Calculations on Cu10SrO6 (Pnna, No. 52) with r²SCAN+U yield a bulk elastic modulus of 74 GPa. Calculations on Ru3Ti3SiP2 (P-62m, No. 189) with r²SCAN+rVV10 yield a bulk elastic modulus of 234 GPa. Calculations on the InGeS3 (0001) surface (P-31m, No. 162) with r²SCAN+rVV10 yield a surface energy of 0.13 J/m^2. With r²SCAN+U, we obtain for Ni-diopside (NiCaSi2O6) a bulk elastic modulus of 125 GPa. Experiment gives it a bulk modulus of 124 GPa (single crystal, single-crystal X-ray P-V data to 7.76 GPa). With DFT (r2SCAN), we obtain for Be2Ir2Ba (Fddd, No. 70) a bulk elastic modulus of 106 GPa. Calculations on K2NpO4 (I4/mmm) with r²SCAN+U yield a bulk elastic modulus of 65 GPa. With r²SCAN+rVV10 with independent particles and HSE06's gap, at long wavelengths, we obtain for chalcopyrite InAgSe2 (I-42d, No. 122) (gap: HSE06, wavelength: 1550, thickness: 500) an index of refraction n(λ → ∞) at the independent-particle level of 2.76 and an independent-particle birefringence Δn in the long-wavelength limit of 0.002. Measurements on InAgSe2 (I-42d) find a refractive index of 2.62 (chalcopyrite, at 10600 nm) and a size of the birefringence of 0.003 (ne > no). Calculations on Ga2ZnHf (P4/mmm, No. 123) with DFT (PBEsol) yield a computed band gap of 0.00 eV. With r²SCAN+rVV10, we obtain for B1 YTe a V/N of 29.0 Å³/atom. In experiments on it, the volume is 28.30 Å³/atom (diffraction). Calculations on Mo3Sb (Pm-3n) with r²SCAN+rVV10 yield a ΔHf of 0.08 eV/atom. With DFT (r2SCAN), we obtain for the Al5Pd2AgO10H2 (0001) surface (R-3m, No. 166) a surface energy of 0.70 J/m^2. With DFT (r2SCAN), we obtain for RuWB4 (P-6m2, No. 187) a G of 223 GPa and an E-modulus of 540 GPa.